| crystal | space group | system | functional | remark | result | observed |
|---|---|---|---|---|---|---|
| Ag₂Li₂OI₂ | I4/mmm | on the lattice of Na2Li2OI2 | HSE06@PBE | - | theoretical band gap E_g 2.06 eV | - |
| NiFe | P-6m2 | - | PBEsol | - | crystal density 8.870 g/cm^3; nearest-neighbor distance averaged over all atoms 2.469 Å; a 2.469 Å; length of lattice vector c 4.060 Å; Fe-site bond length averaged over the 12 nearest neighbours 2.475 Å | NiFe (tetrataenite, P4/mmm): density 8.28 g/cm³ |
| W2MoO9 | Cmmm | +1.6% uniaxial strain along [001] | PBE | doubtful: the gap is so narrow that the bands may be inverted | harmonic average of the effective mass of holes over crystal directions 1.961 m₀ | - |
| Pt₂Cu₃ | I4/mmm | - | EAM (force field) | - | elastic stiffness constant C44 82.76 GPa | - |
| SnGe2SiO8 | C2/m | +0.5% biaxial strain in the (001) plane | PBEsol+D3 | - | harmonic average of the effective mass of holes over crystal directions 1.365 m₀ | - |
| EuPt₂B₂ | C2/c | - | PBE+U | - | a 9.156 Å; unit cell dimension b 5.775 Å; length of lattice vector c 7.390 Å; angle β between the conventional lattice vectors a and c 127.5 degrees | - |
| rock-salt NdSe | Fm-3m | - | HSE06 | - | magnetization M 1.64 μB/atom | - |
| PbSnSbBi | R3m | at 0.5 GPa | r2SCAN+rVV10 | - | theoretical band gap E_g 0.00 eV | - |
| ZrNiSi4 | R-3m | on the lattice of TiNiSi4 | PBE | - | nearest-neighbor distance averaged over all atoms 2.331 Å; Zr-site bond length averaged over the 8 nearest neighbours 2.701 Å | - |
| B₃V₃N₈ | P-6 | - | r2SCAN | - | a 7.407 Å; length of lattice vector c 2.854 Å; crystal density 3.641 g/cm^3; nearest-neighbor distance averaged over all atoms 1.632 Å; shortest bond length from V to its first coordination sphere 1.757 Å; longest V–X distance (X = first-shell neighbor) 1.843 Å | - |
| HgV₂S₄ | Fd-3m | - | r2SCAN | - | magnetization M 0.57 μB/atom | - |
| Ti₂IrPdSi₄ | Pm | - | PET-OMat-S (machine-learned potential) | - | volume 14.7 Å3/atom | - |
| Cs₂MgCoF₆ | P4/mmm | - | r2SCAN | - | maximum site-projected spin moment 2.740 μB | - |
| Na₃Cl₂Br | Immm | - | WC | - | effective mass of electrons 0.36 m₀ | - |
| ordered Si₁.₅Ge₀.₅C | I-4m2 | - | LDA | - | electronic density of states near the Fermi level (within about 0.2 eV) 0.164 states/eV per atom | - |
| TaRuCoAl | P4mm | - | PBEsol | - | electronic density of states near the Fermi level (within about 0.2 eV) 0.568 states/eV per atom; average band velocity magnitude at E_F 3.288 10⁵ m/s; shear modulus (VRH average) 95.71 GPa; Hill-averaged Young's modulus 251.5 GPa; elastic stiffness constant C11 328.4 GPa; elastic stiffness constant C12 189.1 GPa | - |
| OsFeSb₃As | Pm | -1.5% uniaxial strain along [010] | SevenNet-l3i5 (machine-learned potential) | - | ΔE vs. the undeformed cell 1.190 meV per atom; uniaxial stress σ (positive in tension) -1.339 GPa | - |
| Ta₃Ge₅ | Pmmm | - | PBE | - | E_form -0.01 eV atom⁻¹ | - |
| rock-salt CaSe | Fm-3m | - | r2SCAN | - | crystal density 3.766 g/cm^3; nearest-neighbor distance averaged over all atoms 2.972 Å; a 5.944 Å; Se-site bond length averaged over the 6 nearest neighbours 2.972 Å | density 3.82 g/cm³, a = 5.91 Å (host lattice for dilute Eu2+ doping) |
| Al₃PAs₂ | I-4m2 | -0.75% uniaxial strain along [100] | PBE | - | lowest optical-branch frequency at the BZ center (negative for an imaginary mode) 91.97 1/cm; direction-averaged optical dielectric constant 8.981; static refractive index n(0) averaged over directions 2.997 | - |
| CuAu-ordered GaP₀.₅As₀.₅ | P-4m2 | +1% biaxial strain in the (100) plane | PBE | - | ΔE vs. the undeformed cell 1.916 meV per atom; average in-plane stress (tensile positive) 1.502 GPa | - |
| cubic CeO₂ | - | -1% biaxial strain in the (001) plane | PET-OMat-S+D3(BJ) (machine-learned potential) | - | volume 13.2 Å3/atom | unstrained CeO2 (Fm-3m): volume 13.20 Å³/atom (diffraction) |
| Ge₆S₃Se₂Te | P4/mmm | - | PBE | - | crystal density 5.074 g/cm^3; nearest-neighbor distance averaged over all atoms 2.771 Å; a 3.985 Å; length of lattice vector c 16.85 Å; Ge-site bond length averaged over the 6 nearest neighbours 2.815 Å | - |
| Au₂Sb | P4/nmm | on the lattice of Cu2Sb | vdW-DF2 | - | electronic density of states near the Fermi level (within about 0.2 eV) 0.348 states/eV per atom | - |
| ordered NbSeS₀.₅Te₀.₅ | - | sheet | PBEsol | doubtful | work function 5.32 eV | - |
| LiCr3O8 | Pnnm | +2% uniaxial strain along [001] | r2SCAN | not the ground state | magnetization M 0.25 μB/atom | - |
| tetragonal ZnV₂O₄ | - | +1.2% uniaxial strain along [110] | LDA | - | theoretical band gap E_g 0.00 eV | - |
| BaFCl | P4/nmm | -0.5% biaxial strain in the (100) plane | AM05 | - | effective mass of electrons 0.60 m₀ | - |
| Bi₂Te₃ | - | sheet, -1% biaxial strain in its plane | PBE | - | EA 4.36 eV | - |
| ordered MgS₀.₆Se₀.₄ | R3m | - | PET-MAD-S 1.6 (machine-learned potential) | - | volume 24.1 Å3/atom | - |
| LaLuAl₂O₆ | R32 | - | PBE | - | E_form -3.30 eV atom⁻¹ | - |
| Sn8Se7Te | C2/m | - | PET-OMAD-S (machine-learned potential) | - | volume 26.9 Å3/atom | - |